DFT results

r²SCAN gives ordered CuAl<sub>0.5</sub>Ga<sub>0.5</sub>O<sub>2</sub> (space group P2/m, #10) ((1,1) superlattice) a cell volume per atom of 10.4 Å3/atom.
HSE06 gives TaRh2Ni (space group Amm2) a calculated E<sub>gap</sub> of 0.00 eV.
r²SCAN predicts that ZnSnTe<sub>2</sub> (space group P-3m1, #164) ((3,3) superlattice) has a density of electronic states g(E) within roughly 0.4 eV on either side of the Fermi level of 0.211 states/eV per atom.
LDA gives MoWAg2CuAl3 (space group P4mm) (1 + 1 superlattice) (remark: doubtful: it includes the strain energy of another functional's geometry) a ΔE<sub>f</sub> of 0.16 eV per atom.
HSE06 gives TiWSi<sub>2</sub>O<sub>8</sub> (space group Pmm2, #25) ((2,2) superlattice) a net magnetization of 0.00 Bohr magnetons per atom.
HSE06 predicts that NaNbO<sub>3</sub> (space group P4mm, #99) has a calculated E<sub>gap</sub> of 3.15 eV. Experiment gives NaNbO3 (Pbcm) a band gap of 3.48 eV.
MS-PBEl gives D022 NbAl3 (space group I4/mmm) a density of electronic states g(E) within roughly 0.4 eV on either side of the Fermi level of 0.172 states/eV per atom.
PBEsol predicts that ordered RbAlAs<sub>0.5</sub>P<sub>0.5</sub> (space group P2/m, #10) ((1,1) superlattice) has an electron effective mass m* of 0.39 m_e.
PBEsol gives Mg<sub>2</sub>PN<sub>3</sub> (space group Cmc2<sub>1</sub>, #36) a ΔE<sub>f</sub> of -1.08 eV per atom.
HSE06 predicts that Cs<sub>2</sub>HfF<sub>4</sub>Br<sub>2</sub> (space group C2/m, #12) (remark: doubtful: it relaxed to a cell whose proportions differ from the given one's by over 8%) has a ΔE<sub>f</sub> of -3.04 eV per atom.
r²SCAN+rVV10 gives ordered Sr<sub>0.5</sub>Ca<sub>0.5</sub>Pt<sub>2</sub>Sb<sub>2</sub> (space group P4mm, #99) ((1,1) superlattice) a calculated E<sub>gap</sub> of 0.00 eV.
PBEsol predicts that RbCuC<sub>2</sub> (space group P4<sub>2</sub>/mmc, #131) has a ΔE<sub>f</sub> of 0.38 eV per atom.
HSE06 predicts that Y<sub>2</sub>NiRh (space group Pmma, #51) ((1,1) superlattice) has a cell volume per atom of 21.6 Å3/atom.
MACE-MPA-0+D3(BJ) (machine-learned potential) predicts that Cu<sub>2</sub>ScAlO<sub>4</sub> (space group R-3m, #166) ((1,1) superlattice) has a B<sub>0</sub> of 149 GPa.
LDA predicts that TiNi<sub>2</sub>SiGe (space group I4mm, #107) ((1,1) superlattice) has a calculated E<sub>gap</sub> of 0.00 eV.
DD-r²SCANH predicts that Sr<sub>3</sub>MgSe<sub>4</sub> (space group P4/mmm, #123) has a calculated E<sub>gap</sub> of 3.37 eV.
PBEsol gives YErPd2As2P2 (space group P4mm) (1 + 1 superlattice) a highest spin magnetic moment among all atomic sites of 2.527 Bohr magnetons.
AM05 predicts that Zr<sub>3</sub>CuAuIn (space group P4/mmm, #123) ((1,1) superlattice) has a density of electronic states g(E) within roughly 0.4 eV on either side of the Fermi level of 0.936 states/eV per atom.
evGW0@PBEsol predicts that YInO3 (space group P63/mmc) has a calculated E<sub>gap</sub> of 3.61 eV. In the lab, YInO3 (P63cm) shows a band gap of 3.8 eV (powder, diffuse reflectance edge).
PBEsol predicts that HfGeO<sub>4</sub> (space group I4<sub>1</sub>/amd, #141) has a calculated E<sub>gap</sub> of 4.19 eV.
MACE-MPA-0 (machine-learned potential) predicts that NbAs<sub>2</sub> (space group C2/m, #12) has a ΔE<sub>f</sub> of -0.55 eV per atom.
r²SCAN gives LaCl<sub>2</sub>I (space group P2<sub>1</sub>/m, #11) (remark: doubtful) a m<sub>h</sub>* (harmonic average over directions) of 1.534 m_e.
HSEsol gives BaCa<sub>2</sub>Zn<sub>2</sub>In<sub>2</sub> (space group R-3m, #166) a density of electronic states g(E) within roughly 0.4 eV on either side of the Fermi level of 0.343 states/eV per atom.
GFN1-xTB (tight binding) predicts that 4H-SiC has a calculated E<sub>gap</sub> of 2.42 eV. In experiments on it, the band gap is 3.27 eV (4H, indirect).